Simulation summary

GeV2MoO10 (space group P4/n)
functional: r²SCAN+U
formation energy: -2.1 eV/atom

Y<sub>5</sub>Te<sub>4</sub>Se<sub>4</sub> (space group P2/m, no. 10)
functional: r²SCAN+rVV10
formation energy: -1.8 eV/atom

Zn8In3Ga5O20 (space group P63/mmc)
functional: DD-RSH-CAM with spin-orbit coupling
calculated band gap: 4.5 eV

Ti<sub>2</sub>TaB<sub>4</sub> (space group Imm2, no. 44)
functional: DFT (r2SCAN)
B<sub>0</sub>: 261 GPa

Cd<sub>4</sub>Nb<sub>2</sub>O<sub>9</sub> (space group P-3c1, no. 165), fluorine on the oxygen site
functional: the study of a defect in HSE06 (with r²SCAN's lattice and size correction)
fluorine donor binding energy below the conduction band edge with the HSE06 hybrid functional: 0.34 eV
min(E<sub>T</sub> − E<sub>V</sub>, E<sub>C</sub> − E<sub>T</sub>) for the deepest defect level in HSE06: 0.34 eV

NaRhSi<sub>2</sub>O<sub>6</sub> (space group C2/c, no. 15)
functional: DFT (r2SCAN)
theoretical density: 4.30 g cm⁻³
energy above the convex hull of competing phases: 11 meV per atom
crystal binding energy relative to isolated atoms: 5.64 eV/atom

LiAcMo<sub>6</sub>Se<sub>6</sub>S<sub>2</sub> (space group P1, no. 1)
functional: r²SCAN+rVV10
B<sub>0</sub>: 82 GPa

Zr<sub>3</sub>Ni<sub>2</sub>CuSn<sub>3</sub> (space group Imm2, no. 44)
functional: r²SCAN+rVV10
B<sub>0</sub>: 130 GPa

Hf<sub>2</sub>HS (space group P4/nmm, no. 129)
functional: r²SCAN+rVV10
shear elastic modulus: 87 GPa
Young's modulus of elasticity: 212 GPa

aluminium sulphide (space group R3m, no. 160)
functional: HSE06+D3
calculated band gap: 2.8 eV
lab value: Al2S3 (α, P61): band gap 4.1 eV (300 K)

Nb<sub>2</sub>N<sub>3</sub> (space group Immm, no. 71)
functional: DFT (r2SCAN)
B<sub>0</sub>: 263 GPa
lab value: Nb2N3 (Pnma): bulk modulus 300 GPa (compression in a diamond anvil cell)

sinhalite (MgAlBO<sub>4</sub>), (011) slab
functional: DFT (r2SCAN)
surface energy σ: 1.6 J/m^2

Ag<sub>16</sub>Al<sub>16</sub>GeTe<sub>7</sub>S<sub>24</sub> (space group P2, no. 3)
functional: r²SCANh
calculated band gap with SOC: 1.16 eV
theoretical density: 4.36 g cm⁻³
energy above the convex hull of competing phases: 79 meV per atom

RbKNa2Bi2Si2O7(CO3)2 (space group P-1)
functional: r²SCAN+rVV10
energy separation to the next conduction band at the CBM: 0.14 eV
minimum splitting between the top two valence bands near the VBM: 0.07 eV
hole effective mass in the lightest direction: 1.45 m0
energy separation between the VBM and the opposite-spin valence band edge: 0.00 eV
energy separation to the next band at the valence band maximum: 0.07 eV

magnesium selenide (space group P2/m, no. 10)
functional: r²SCAN+rVV10
theoretical density: 3.78 g cm⁻³
energy above the convex hull of competing phases: 109 meV per atom
crystal binding energy relative to isolated atoms: 3.62 eV/atom
lab value: MgSe (cubic): density 4.2 g/cm³; MgSe (phase not stated): cohesive energy 662 kJ/mol (heats of formation)

Sn<sub>3</sub>Se<sub>4</sub> (space group R-3m, no. 166)
functional: r²SCAN+rVV10
sliding energy barrier: 1.70 meV/Å^2
interlayer slip barrier (harder-to-shear interface if there are two): 1.70 meV/Å^2